Computed values

formula, symmetry, system, experiment, theory, calculated smallest direct gap [eV]
trigonal Ga2BP3, No. 156, -, -, r²SCAN, 1.092
lithium niobite (NbLiO2), -, -0.75% (0001) biaxial strain, -, HSE06@PBE, 2.489
antifluorite Li2O, -, P = 5 GPa, -, PBE0@PBE, 8.232
antifluorite Li2Te, Fm-3m, at 1.5 GPa, -, GW (G₀W₀@PBE), 4.809
cubic Mg2Si, No. 225, -, smallest direct gap = 2.17 eV, GW (G₀W₀@PBE), 2.440
marcasite-type RuP2, Pnnm, -, -, GW (G₀W₀@PBE), 1.487
2H-SiC, -, P = 1.5 GPa, "SiC (3C, F-43m) at ambient pressure: smallest direct gap = 6.0 eV (298 K)", rSCAN, 4.450
B3 AlAs, -, -2.4% strain applied along the [110] axis, "unstrained AlAs (zincblende, F-43m): smallest direct gap = 3.0 eV", PBEsol+D3, 1.788
KYS2, R-3m, +0.75% biaxial strain in the (0001) plane, -, GGA-PBE, 3.030
BeTe, F-43m, "+1.6% biaxial strain in the (001) plane, other dimensions held", unstrained BeTe (F-43m): smallest direct gap = 4.1 eV (298 K), PW91+SOC, 3.313
rock-salt SrTe, -, +2.4% (110) biaxial strain, unstrained SrTe (Fm-3m): smallest direct gap = 3.6 eV (optical spectroscopy), GW (G₀W₀@PBE), 3.447
diamond (C), -, -, smallest direct gap = 7.3 eV (diamond), PBE0, 7.754
zinc-blende InP, No. 216, +1% (111) biaxial strain, "unstrained InP (sphalerite, F-43m): band gap = 1.3 eV", HSE06@PBE, 1.171
rhombohedral ordered In0.5Ga0.5N, No. 160, +1% strain applied along the [0001] axis, "In0.5Ga0.5N (alloy, wurtzite, P63mc): band gap = 1.75 eV (film, 295 K, optical absorption)", HSE, 1.243
cubic MgO, No. 225, -2.4% (001) biaxial strain, unstrained MgO (Fm-3m): band gap = 7.8 eV, HSE06@PBE, 6.741
wurtzite BN, -, -3.6% (10-10) biaxial strain, "BN (hexagonal layered, P63/mmc): smallest direct gap = 6.36 eV (film, 300 K, photocurrent excitation spectroscopy)", LDA, 7.499
tetragonal Zn2MgO3, No. 119, +3% strain applied along the [001] axis, "Zn2MgO3 (alloy, P63mc): band gap = 3.99 eV (film, optical transmission)", GGA-PBEsol, 1.355
cubic CoSbS, No. 198, -, "CoSbS (Pbca): band gap = 0.69 eV (polycrystal, Arrhenius slope of the intrinsic resistivity above 700 K)", HSEsol, 1.485
trigonal ordered Cd0.5Mg0.5Se, No. 156, -, -, HSE06@PBE, 2.251
half-Heusler NiScSb, -, +1.5% (001) biaxial strain, -, SCAN, 1.363
tetragonal ScYN2, No. 115, -, -, GGA-PBEsol, 1.938
rhombohedral Ca2PI, No. 166, "-2.4% (11-20) biaxial strain, out-of-plane dimension fixed", -, HSE06@PBE, 2.586
ZnTe, F-43m, at 4 GPa, "ZnTe (cubic, F-43m) at ambient pressure: band gap = 2.28 eV (300 K, direct)", GGA-PBE, 1.651
trigonal B3AlN4, No. 156, -, -, GGA-PBEsol, 4.807
ScGaAl2N4, P-42m, +2.4% biaxial strain in the (001) plane, -, r²SCAN, 3.792
tetragonal Al2InScN4, No. 99, -, -, WC, 0.742
rock-salt BaS, -, -, "smallest direct gap = 3.94 eV (NaCl type, single crystal, 2 K, direct gap at X point)", revTPSS, 2.367
tetragonal AlIn2PAs2, No. 119, -, -, GW (G₀W₀@PBEsol), 1.289
cubic BAs, F-43m, at 4 GPa, "BAs (zinc blende, F-43m) at ambient pressure: smallest direct gap = 4.12 eV (300 K, spectroscopic ellipsometry)", GW (G₀W₀@PBE), 4.157
Zr2N2S, P-3m1, at 8 GPa, -, MS2, 1.909
tetragonal AlSc2N3, No. 139, -, -, PBE0, 2.170
zinc-blende BP, No. 216, -2% strain applied along the [111] axis, "BP (F-43m): smallest direct gap = 4.25 eV (film, photo- and electroreflectance)", TPSS, 3.472